Calculations on triclinic HgGaCl4 (space group P-1, triclinic) ([100] axis strained uniaxially by -1.2%) with CHGNet 0.3.0+D3(BJ) (machine-learned potential) yield a volume of 27.0 Å³/atom.
With MS-B86bl, we obtain for orthorhombic HfWV2Si4 (space group Pmm2, orthorhombic) a volume of 14.6 Å³/atom.
Calculations on rhombohedral W2Ru5 (space group R-3m, rhombohedral) with r2SCAN yield a volume of 14.3 Å³/atom.
With r2SCAN, we obtain for tetragonal Lu2InGa (space group P4/mmm, tetragonal) a volume of 22.8 Å³/atom.
Calculations on A15 V3Au (space group Pm-3n) with PET-MAD-S 1.6 (machine-learned potential) yield a volume of 14.2 Å³/atom. In experiments on V3Au (Pm-3m), the volume is 15.57 Å³/atom (diffraction).
Calculations on tetragonal Y2CuZn4Ga3 (space group P-4m2, tetragonal) ((100)-plane biaxial strain: +2%) with SevenNet-0 (machine-learned potential) yield a volume of 18.1 Å³/atom.
With PBEsol, we obtain for cubic GaP (space group Pa-3, cubic) a volume of 18.4 Å³/atom. As measured, GaP (F-43m) has a volume of 20.24 Å³/atom (diffraction).
Calculations on Nb2WRu4Co (space group C2/m) with PET-OMat-S (machine-learned potential) yield a volume of 14.8 Å³/atom.
With PBEsol, we obtain for cubic TiGa7 (space group Fm-3m, cubic) ((001)-plane biaxial strain: -0.5%) a volume of 16.5 Å³/atom.
Calculations on monoclinic Pb4CdTe5 (space group C2/m, monoclinic) with HSE06 yield a volume of 33.2 Å³/atom.
Calculations on Na3Mn2BiO6 (space group C2) with r2SCAN yield a volume of 12.2 Å³/atom.
With PBEsol, we obtain for trigonal Ga4NPAs2 (space group P3m1, trigonal) (P = 2 GPa) a volume of 18.7 Å³/atom.
With HSE06+D3, we obtain for ZrS3 (space group Cmcm) a volume of 21.5 Å³/atom.
With PBEsol, we obtain for D022 TaPd3 ((110)-plane biaxial strain: +1%) a volume of 15.1 Å³/atom. In experiments on unstrained TaPd3 (I4/mmm), the volume is 15.01 Å³/atom (diffraction).
With mBEEF, we obtain for tetragonal AuAlSe2 (space group I-42d, tetragonal) a volume of 23.9 Å³/atom.
With r2SCAN+D3(BJ), we obtain for C4H9N5 (space group C2/c) a volume of 8.4 Å³/atom. In experiments on C4H9N5 (C2/c), the volume is 8.69 Å³/atom (150 K, diffraction).